Calculated properties

Compound; Symmetry; System; lab value; Method; Result
NaMgAsO4; I-4; under 20 GPa pressure; -; HISS; computed E_g (direct) 7.266 eV
BaVSbO6; P312; -; -; DFT-HSE06; computed E_g (direct) 3.128 eV
SrMgTe2; R-3m; -; -; DFT-HSE06; "computed E_g (direct) 2.814 eV; hole conductivity effective mass (directional harmonic mean) 0.314 m0"
barium calcium aluminum arsenide Ba2CaAl2As4; C2/m; -; -; r²SCAN+D3(BJ)-ATM; computed E_g (direct) 0.643 eV
cadmium hafnium oxide Cd2HfO4; C2/m; biaxially strained by +0.75% in the (001) plane; -; DD-RSH-CAM; computed E_g (direct) 4.309 eV
chalcopyrite cadmium silicon arsenide; -; +2% biaxial strain in (100), no Poisson relaxation; unstrained CdSiAs2 (chalcopyrite, I-42d): band gap 1.55 eV (298 K, direct); HISS; "computed E_g (direct) 1.668 eV; E_strain 9.395 meV per atom; average in-plane stress (σ_xx + σ_yy)/2 (tensile > 0) 3.053 GPa"
Zr2Pt2GeSn; R3m; on the lattice of Ti2Pt2GeSn; -; MGGAC; computed E_g (direct) 1.558 eV
ZrSe2S6; C2/m; -; -; HSE06+D3(BJ); "computed E_g (direct) 1.280 eV; hole conductivity effective mass (directional harmonic mean) 0.292 m0"
NaHg2GaS4; I-42m; -; -; r²SCAN0+SOC; computed E_g (direct) 2.641 eV
CuInSSe; I212121; -; CuInSSe (alloy, I-42d): band gap 1.2 eV; B3PW91; computed E_g (direct) 1.300 eV
cesium gold phosphide Cs3Au3P2; R-3m; ε_[11-20] = +2.25%, uniaxial; -; DD-PBE0; computed E_g (direct) 2.032 eV
Cs3KRb2Au3I3; Cm; -; -; CAM-B3LYP; computed E_g (direct) 6.076 eV
Ag2In2SeS3; C2; -; -; GW (G0W0@PBE); computed E_g (direct) 1.008 eV
magnesium zinc selenide MgZn2Se3; I-4m2; -3% biaxial strain in (001), no Poisson relaxation; -; DFT-HSE06; computed E_g (direct) 2.994 eV
In3Ga2AsSb4; R3m; ε_[0001] = -1.5%, uniaxial; -; HISS+SOC; "computed E_g (direct) 0.267 eV; E_strain 2.285 meV per atom; uniaxial stress σ (positive in tension) -1.615 GPa"
ZrSn2S4Se2; Cm; biaxially strained by +0.75% in the (010) plane; -; DFT (LDA); computed E_g (direct) 0.726 eV